Benchmark for YCoB5O10 (P21/c)

Volume
- calculated, r2SCAN+U: 8.92 Å³/atom
- expt.: 8.93 Å³/atom (diffraction)